CsRb3AuBr3 (space group Amm2) by PBEsol → calculated band-gap energy 3.41 eV
B4AsP3 (space group P-43m) by MS1 → ΔE_f -0.42 eV/atom
orthorhombic tridymite (SiO2) (space group C2221, no. 20) by MACE-MPA-0 (machine-learned potential) → V/N 15.8 Å³ per atom [measured: volume 15.08 Å³/atom (diffraction)]
Hg1 Sn1 Yb1 (space group P63mc, no. 186), ε_biax = -2% in the (0001) plane by HSE06 (remark: doubtful) → DOS near E_F (about ±0.2 eV) 0.108 states/eV per atom
As3 Ga2 In2 Sb1 (space group R3m, no. 160) by r²SCAN → ΔE_f -0.34 eV/atom
Mg5Y3 (space group I4/mmm) by HSE06 → calculated band-gap energy 0.00 eV
wurtzite GaN, [1-100]–[11-20] shear strain: +6.75% by HSE06 → calculated direct band gap 2.973 eV, energy difference ΔE with respect to the unstrained lattice 18.88 meV atom⁻¹, shear stress 7.874 GPa [measured: unstrained GaN (2H, P63mc): band gap 3.39 eV (direct)]
Au1 Ba1 O4 (space group P-1, no. 2) by TASK (remark: doubtful) → m_e* 1.86 m0
Mg2ZnPb3Se3Te3 (space group Cm), on the lattice of Mg2ZnCd3Se3Te3 by PBEsol (remark: without LO-TO splitting) → ω_max(Γ) 177 1/cm
Cd1 Sn1 Te4 Tl2 (space group I-42m, no. 121) by HSE06 → ΔE_f -0.27 eV/atom
PtAl (space group P3m1) by PET-OMat-S (machine-learned potential) → V/N 15.5 Å³ per atom
Cd2HgZnSe3S (space group Pmm2), -2.4% biaxial strain in the (001) plane by HSE06 (remark: without LO-TO splitting) → ω_max(Γ) 271 1/cm
Cl1 N2 Sr2 (space group C2/c, no. 15) by r2SCAN+D3(BJ)-ATM → DOS near E_F (about ±0.4 eV) 0.380 states/eV per atom
Ag1 Ba2 Cu1 N1 (space group P4/mmm, no. 123) by SevenNet-0 (machine-learned potential) → minimum optical phonon frequency ω_min at the Γ point (imaginary modes negative) 45.82 1/cm
TaNbMo8 (space group Cmmm), -1% biaxial strain in the (001) plane by LDA → DOS near E_F (about ±0.2 eV) 0.493 states/eV per atom
Li5 P1 Te1 (space group P4/mmm, no. 123) by r²SCAN → hole effective mass m_h* harmonically averaged over directions 0.515 m0